Task: estimate the PET-MAD-S 1.6 (machine-learned potential) result for ordered Mg0.5Zn0.5O in Pmn21, #31 (ε_[001] = -0.8%, uniaxial) (remark: without LO-TO splitting).
Answer: highest optical phonon frequency at Γ 629 cm-1

Task: estimate the DFT-PBEsol result for CoKF3 in P4/mmm, #123 ([110] axis strained by +1.6%, remaining dimensions unchanged).
Answer: average nearest-neighbor distance 2.182 Å, shortest F nearest-neighbour distance 2.017 Å and longest F–neighbour distance in the first coordination sphere 2.029 Å

Q: What does DFT (LDA) give for SnSi3Ge4 in Pmm2?
A: The computed lowest direct band-gap energy E_dir is 0.245 eV.

Q: What does DFT-r2SCAN give for ordered AlSb0.25P0.25As0.5 in Pm, #6 (ε_[001] = +1.5%, uniaxial)?
A: The E(ε) − E(0) is 1.878 meV/atom and the uniaxial stress (tension positive) is 1.685 GPa.

Task: estimate the MACE-MPA-0 (machine-learned potential) result for PdAg2O2 in Immm, #71.
Answer: volume 14.4 Å3/atom
When it is measured, the volume is 13.56 Å³/atom (diffraction).

Task: estimate the r²SCAN+rVV10 result for Ni2PtPdCo2 in P3m1, #156 (ε_[0001] = -0.8%, uniaxial).
Answer: magnetic moment per atom 0.99 μB/atom

Q: What does WC give for Ga2SrAs2 in P21/c, #14?
A: The directionally averaged hole effective mass (harmonic mean) is 0.541 m_0.

Q: What does DFT-PBE give for Ta3Hf2C5 in R-3m, #166 (P = 3 GPa)?
A: The volumetric strain is -1.011 %.